Computed values

Compound, Symmetry, System, Functional, Remark, Cell volume per atom [Å^3/atom], experimental value
PuSb (plutonium monoantimonide), P4/mmm, -, PET-OMat-S (machine-learned potential), -, 26.1, PuSb (Fm-3m): volume 30.39 Å³/atom (diffraction)
AgCu4CoSn2, Pmm2, +1% (010) biaxial strain, GGA-PBEsol, -, 14.4, -
Ti3Ni2Al, P4/mmm, -, HSE, -, 14.3, -
KAu2As, Cmcm, -, GGA-PBEsol, -, 27.9, -
HRhS2, Pmn21, -, rev-vdW-DF2, -, 15.8, -
Nb3PbC, Cmcm, -, r²SCAN, -, 17.1, -
Ba2InSbO6, P4/mmm, -, r²SCAN-L, -, 14.6, -
C52H32N6, P-1, 1 GPa, r²SCAN+D3(BJ), doubtful: the cell isn't fully relaxed, 9.4, "C52H32N6 (P-1) at ambient pressure: volume 10.63 Å³/atom (295 K, diffraction)"
Pb4Fe3O8I, P4/mmm, 3 GPa, r²SCAN, -, 15.2, -
Na4CdAs2, R-3m, +2.4% (0001) biaxial strain, SevenNet-0 (machine-learned potential), -, 30.3, -
C12H24MnN6O2S4, P21/c, 4 GPa, rVV10, doubtful: the cell isn't fully relaxed, 8.9, "C12H24MnN6O2S4 (P21/c) at ambient pressure: volume 10.80 Å³/atom (200 K, diffraction)"
Nb2MoRu, P4/mmm, -, r²SCAN+rVV10, -, 16.2, -